Simulation summary

TaNbCu2Al2 (Amm2) was studied in r2SCAN, where its volume per atom equals 14.4 Å3/atom. Within r2SCAN, K2Pt(CN)4Cl2 (P21/c) is found to have a volume per atom of 20.2 Å3/atom. Experiment gives it a volume of 20.15 Å³/atom (diffraction). PuTcPH2 (Cmcm) was studied in r2SCAN, where its volume per atom equals 11.8 Å3/atom. Within r2SCAN, Pb2V2O5(SeO3)2 (P-1) is found to have a volume per atom of 14.1 Å3/atom. In experiments on Pb2V2O5(SeO3)2 (P-1), the volume is 14.04 Å³/atom (293 K, diffraction). tetragonal Sc6C2Sb3 (I4/mmm, no. 139) was studied in r2SCAN, where its volume per atom equals 20.9 Å3/atom. rhombohedral BaPtZn2 (R-3m, no. 166) was studied in r2SCAN, where its volume per atom equals 23.8 Å3/atom. Within r2SCAN, hexagonal Zr6NiAu2 (P-62m, no. 189) is found to have a volume per atom of 20.3 Å3/atom. Within r²SCAN+rVV10, monoclinic KAuPSe2S (C2/m, no. 12) is found to have a volume per atom of 25.9 Å3/atom. triclinic K2Sb2Te3Se (P1, no. 1) was studied in r²SCAN+rVV10, where its volume per atom equals 37.3 Å3/atom. tetragonal CoIrAl2 (P4/mmm, no. 123) was studied in r2SCAN, where its volume per atom equals 12.7 Å3/atom. Within r²SCAN+rVV10, rhombohedral Rb2K2HgSb2 (R-3m, no. 166) is found to have a volume per atom of 45.4 Å3/atom. orthorhombic CsLi2(NH2)3 (Cmcm, no. 63) was studied in r²SCAN+rVV10, where its volume per atom equals 10.6 Å3/atom. Experimentally, it has a volume of 11.04 Å³/atom (diffraction). cubic NaEuAlH6 (F-43m, no. 216) was studied in r2SCAN, where its volume per atom equals 10.8 Å3/atom. monoclinic BaAgScSe3 (P21/m, no. 11) was studied in r²SCAN+rVV10, where its volume per atom equals 25.5 Å3/atom. orthorhombic VW4Mo4 (Fmmm, no. 69) was studied in r2SCAN, where its volume per atom equals 15.5 Å3/atom. tetragonal Cs2TaSI5 (I4mm, no. 107) was studied in r²SCAN+rVV10, where its volume per atom equals 40.4 Å3/atom. Within r2SCAN, tetragonal Eu2CuN2 (I4/mmm, no. 139) is found to have a volume per atom of 16.1 Å3/atom. Within r2SCAN, tetragonal LaPtGe3 (I4mm, no. 107) is found to have a volume per atom of 20.3 Å3/atom. Within r2SCAN, monoclinic Sr2PuO5 (C2/c, no. 15) is found to have a volume per atom of 16.0 Å3/atom. Within r2SCAN, orthorhombic BaSr2Cu (Pnna, no. 52) is found to have a volume per atom of 47.8 Å3/atom. hexagonal BaMg3Zn (P63/mmc, no. 194) was studied in r2SCAN, where its volume per atom equals 27.8 Å3/atom. orthorhombic TlNbV2O8 (Pnma, no. 62) was studied in r2SCAN, where its volume per atom equals 15.5 Å3/atom. LaRuAl4Ge2 (P4/mmm) was studied in r2SCAN, where its volume per atom equals 18.8 Å3/atom. tetragonal ZrTiSi (I4/mmm, no. 139) was studied in r2SCAN, where its volume per atom equals 17.7 Å3/atom. Within r²SCAN+rVV10, monoclinic C11H15N5O6 (P21, no. 4) is found to have a volume per atom of 8.6 Å3/atom. Within r2SCAN, rhombohedral YHf2Co9 (R-3m, no. 166) is found to have a volume per atom of 13.6 Å3/atom. Within r2SCAN, hexagonal Zr6CoIn2 (P-62m, no. 189) is found to have a volume per atom of 21.6 Å3/atom. orthorhombic Ba2AgGa3 (Fmmm, no. 69) was studied in r2SCAN, where its volume per atom equals 29.3 Å3/atom. Within r²SCAN+rVV10, monoclinic K3AgNp2Se6 (C2/m, no. 12) is found to have a volume per atom of 28.6 Å3/atom. Within r²SCAN+rVV10, monoclinic Na3Ce2AcTe6 (C2/m, no. 12) is found to have a volume per atom of 34.4 Å3/atom. Within r2SCAN, AgCuCd2F8 (P-1) is found to have a volume per atom of 12.9 Å3/atom. orthorhombic SrMg2Ga4 (Immm, no. 71) was studied in r2SCAN, where its volume per atom equals 22.4 Å3/atom.